Computed values

* Al5NP4 (No. 44), +1.6% uniaxial strain along [010], other dimensions held: SCAN theoretical smallest direct gap 0.889 eV
* TiNbO4 (No. 4): SevenNet-0 (machine-learned potential) volume per atom 12.1 Å³/atom
* CuIn3As2Se2 (No. 115): PBE+D3(BJ) volume per atom 26.5 Å³/atom
* CoNi2Cu (No. 160): MACE-MPA-0 (machine-learned potential) volume per atom 11.2 Å³/atom
* BaPbSn2O6 (No. 123): WC CBM effective mass 0.18 m0
* InAuNiSn (No. 156): PET-OMat-S (machine-learned potential) bulk modulus B 86 GPa
* BaCa3 (Fm-3m): DFT-PBE bulk modulus B 17 GPa
* cesium strontium chloride (CsSrCl3) (No. 8), +1.5% uniaxial strain along [100], other dimensions held: optB88-vdW (remark: doubtful) CBM effective mass 0.41 m0
* Ag4In2SnSb (No. 25): DFT-PBE maximum first-shell bond length around tin 3.368 angstrom
* Ag3In (No. 139), at 6 GPa: PET-OMat-S (machine-learned potential) volume per atom 17.8 Å³/atom [expt.: Ag3In (Pm-3m) at ambient pressure: volume 17.79 Å³/atom (diffraction)]
* NaAgO (No. 216), -1% biaxial strain in the (001) plane: PET-MAD-S 1.6 (machine-learned potential) volume per atom 14.4 Å³/atom [expt.: unstrained NaAgO (I-4m2): volume 17.37 Å³/atom (diffraction)]
* ordered Cd0.5Zn0.5Te (No. 160), -1.2% biaxial strain in the (0001) plane: DFT-PBE volume per atom 32.3 Å³/atom
* Ge2CO2 (No. 119), +1% biaxial strain in the (001) plane: r²SCAN+D3(BJ) volume per atom 11.8 Å³/atom
* BaCuF4 (No. 36), -1.5% biaxial strain in the (001) plane: rSCAN highest spin magnetic moment among all atomic sites 0.780 μ_B
* ordered Pb3CdS1.5Se2.5 (No. 6): HSE06@PBE theoretical smallest direct gap 0.926 eV
* Au4PbSnP4 (No. 38): DFT-PBE maximum first-shell bond length around tin 3.320 angstrom
* ordered InSb0.25As0.75 (No. 215): PW91 (remark: doubtful) G_VRH 17.32 GPa, Hill Young's modulus EH 46.23 GPa, elastic tensor component C11 63.59 GPa, elastic tensor component C12 38.23 GPa, elastic tensor component C44 21.34 GPa, νH 0.335
* LaMnZn2 (No. 123), -2% uniaxial strain along [100]: DFT-PBE electronic DOS in a window of about ±0.2 eV centered on the Fermi energy 0.770 states/eV per atom, spin polarization near the Fermi level -9.01 %, highest spin magnetic moment among all atomic sites 3.336 μ_B
* ZrNbAg2 (Amm2), on the lattice of ZrNbCu2: DFT-PBE electronic DOS in a window of about ±0.2 eV centered on the Fermi energy 0.959 states/eV per atom, Fermi velocity averaged over the Fermi surface 2.221 10⁵ m/s
* GaAlO3 (No. 155), +1.2% uniaxial strain along [0001]: PET-OMAD-S+D3(BJ) (machine-learned potential) E(ε) − E(0) 1.294 meV/atom, axial stress under uniaxial loading (tensile positive) 3.791 GPa
* NbSSe (P63mc): optB88-vdW electronic DOS in a window of about ±0.2 eV centered on the Fermi energy 0.968 states/eV per atom
* SnCdS2, sheet: DFT-r2SCAN CBM effective mass 0.37 m0
* MnFePd3Ni3 (No. 38): RPBE magnetic moment per atom 1.22 Bohr magnetons per atom
* β-silicon nitride, +0.5% biaxial strain in the (10-10) plane: PET-MAD-S 1.6 (machine-learned potential) volume per atom 10.5 Å³/atom [expt.: unstrained Si3N4 (P63/m): volume 10.39 Å³/atom (200 K, diffraction)]